r²SCAN+rVV10 gives orthorhombic Cs3Fe2S4 (space group Pnma) (remark: without LO-TO splitting) a top zone-centre optical mode of 363 cm^-1. r²SCAN+U gives monoclinic SrCoAs2O7 (space group P21/c) (remark: without LO-TO splitting) a top zone-centre optical mode of 901 cm^-1. r²SCAN predicts that InVO4 (space group Cmcm) (remark: without LO-TO splitting) has a top zone-centre optical mode of 943 cm^-1. As measured, it has a highest zone-centre phonon of 918 cm⁻¹ (Raman). r²SCAN gives melilite-type Ba2MgGe2O7 (remark: without LO-TO splitting) a top zone-centre optical mode of 845 cm^-1. r²SCAN+U gives trigonal Ba3NiNb2O9 (space group P-3m1) (remark: without LO-TO splitting) a top zone-centre optical mode of 786 cm^-1. r²SCAN gives trigonal LaPtAlO6 (space group P312) (remark: without LO-TO splitting) a top zone-centre optical mode of 703 cm^-1. r²SCAN gives half-Heusler TbPtSb (remark: without LO-TO splitting) a top zone-centre optical mode of 153 cm^-1. r²SCAN+rVV10 predicts that orthorhombic BaLa2Se4 (space group Pnma) (remark: without LO-TO splitting) has a top zone-centre optical mode of 201 cm^-1. r²SCAN gives tetragonal Au(BF4)F (space group P4/n) (remark: without LO-TO splitting) a top zone-centre optical mode of 1051 cm^-1. r²SCAN predicts that Ca4SmO(BO3)3 (space group Cm) (remark: without LO-TO splitting) has a top zone-centre optical mode of 1350 cm^-1. r²SCAN+rVV10 gives monoclinic La2PdS3 (space group C2/c) (remark: without LO-TO splitting) a top zone-centre optical mode of 341 cm^-1. r²SCAN gives AgSb(SO4)2 (space group R-3) (remark: has imaginary modes; without LO-TO splitting) a top zone-centre optical mode of 1257 cm^-1.